gurimite (barium orthovanadate)
functional: r2SCAN
volume per atom: 15.9 A^3/atom
experiment: volume 15.79 Å³/atom (diffraction)

Pb2SnF6 [Cm]
functional: r2SCAN
volume per atom: 17.5 A^3/atom

KCuBr3 [P21/c]
functional: r²SCAN+rVV10
volume per atom: 27.2 A^3/atom

SmPd2As2 [I4/mmm]
functional: r2SCAN
volume per atom: 18.8 A^3/atom

CdInAsS [R3m]
functional: r2SCAN
volume per atom: 27.1 A^3/atom

HfIrPd2 [P4/mmm]
functional: r2SCAN
volume per atom: 15.6 A^3/atom

LiBeH2 [P4/mmm]
functional: r2SCAN
volume per atom: 7.0 A^3/atom

ferrous oxide [P42/m]
functional: r²SCAN+U
volume per atom: 16.8 A^3/atom
experiment: FeO (R-3m): volume 10.05 Å³/atom (10 K, diffraction)

Zr2Te3I [P21/m]
functional: r²SCAN+rVV10
volume per atom: 31.5 A^3/atom

Ga2Al2Te3Se [P3m1]
functional: r²SCAN+rVV10
volume per atom: 29.2 A^3/atom

aluminium metaphosphate [P43212], spin-restricted
functional: r²SCAN+rVV10
volume per atom: 16.0 A^3/atom
experiment: AlP3O9 (P21/c): volume 13.98 Å³/atom (296 K, diffraction)

Ca2BrCl3 [Pn-3m]
functional: r²SCAN+rVV10
volume per atom: 25.9 A^3/atom

MoRhAs [Pnma]
functional: r2SCAN
volume per atom: 14.7 A^3/atom

K5AuSb2 [Pmmn]
functional: r²SCAN+rVV10
volume per atom: 36.5 A^3/atom

lead diiodide [P31c]
functional: PBE
volume per atom: 47.8 A^3/atom
experiment: PbI2 (R-3m): volume 41.84 Å³/atom (diffraction)

Ni6Fe3Si3O16 [Cm]
functional: r2SCAN
volume per atom: 9.7 A^3/atom

Na4HgIn2Ga [P-4m2]
functional: r2SCAN
volume per atom: 23.0 A^3/atom

LuZrSn4 [I41md]
functional: r2SCAN
volume per atom: 24.0 A^3/atom

ErS2 [P4/nmm]
functional: PBEsol
volume per atom: 18.4 A^3/atom

Cr2MnB3 [Cmcm]
functional: r2SCAN
volume per atom: 8.3 A^3/atom

NiMn2Cr2Se6 [R3]
functional: r2SCAN
volume per atom: 19.2 A^3/atom

KCr3S5 [P21/m]
functional: PBE
volume per atom: 19.2 A^3/atom

Pd3CrS4 [P42/m]
functional: r2SCAN
volume per atom: 17.7 A^3/atom

BiI3-type erbium(III) iodide
functional: rev-vdW-DF2
volume per atom: 41.0 A^3/atom